* GeSiO$_4$ [No. 65], uniaxial strain ε = +1% along [100]: DFT-PBEsol volume per atom 8.7 Å3/atom
* NdOCl [Cmme], +1% uniaxial strain along [100]: DFT-PBE volume per atom 18.7 Å3/atom; vs expt.: unstrained NdOCl (P4/nmm): volume = 18.25 Å³/atom (diffraction)
* Sr$_2$ZrNbO$_6$ [No. 123], initial space group P4/mmm: DFT-PBE volume per atom 14.0 Å3/atom
* SnBiBr [No. 156]: r2SCAN+rVV10 volume per atom 29.9 Å3/atom
* Sr2AlNbO6 [P4/mmm], -2% biaxial strain in the (100) plane: SevenNet-l3i5 (machine-learned potential) volume per atom 12.2 Å3/atom
* HfTiSe$_4$ [No. 65]: DFT-PBEsol volume per atom 23.6 Å3/atom
* Sc$_2$InN$_3$ [No. 71]: PET-OMAD-S (machine-learned potential) volume per atom 11.6 Å3/atom
* Rb$_2$Pd$_3$Se$_4$ [No. 70], uniaxial strain ε = +1% along [010]: PET-MAD-S 1.6 (machine-learned potential) volume per atom 27.4 Å3/atom
* α-cadmium sulfate: PET-OMAD-S (machine-learned potential) volume per atom 12.3 Å3/atom; vs expt.: volume = 12.12 Å³/atom (diffraction)
* rocksalt LuS [No. 225]: SevenNet-l3i5 (machine-learned potential) volume per atom 19.5 Å3/atom; vs expt.: volume = 19.21 Å³/atom (diffraction)
* SnSi$_2$ [No. 8], uniaxial strain ε = +1.2% along [100]: GFN1-xTB (tight binding) volume per atom 24.9 Å3/atom
* Mg$_2$AgCd [No. 225]: WC volume per atom 19.0 Å3/atom
* BiRuSc$_2$O$_6$ [No. 146], at 5 GPa: PET-OMat-S (machine-learned potential) volume per atom 12.4 Å3/atom
* 2H-AgGaO$_2$: PET-MAD-S 1.6+D3(BJ) (machine-learned potential) volume per atom 11.8 Å3/atom; vs expt.: AgGaO2 (Pna21): volume = 13.59 Å³/atom (293 K, diffraction)
* hexagonal close-packed Li: DFT-r2SCAN volume per atom 20.7 Å3/atom; vs expt.: volume = 21.34 Å³/atom (78 K, diffraction)
* VNbO$_4$ [No. 65], +0.5% isotropic strain within the (001) plane: DFT-PBEsol volume per atom 10.8 Å3/atom